Simulation summary

compound, symmetry, case, method, atomic volume [Å³ per atom], measured
SnSiC, P-3m1, "ε_[1-100] = +3%, uniaxial", SevenNet-0 (machine-learned potential), 20.5, -
InN, P63/mmc, -, PET-MAD-S 1.6 (machine-learned potential), 12.9, InN (P63mc): volume 15.39 Å³/atom (diffraction)
PdNa2ClBr3, Amm2, -, BLYP, 30.1, -
VCdCuO4, Cmcm, -, r²SCAN-L, 12.7, volume 12.72 Å³/atom (diffraction)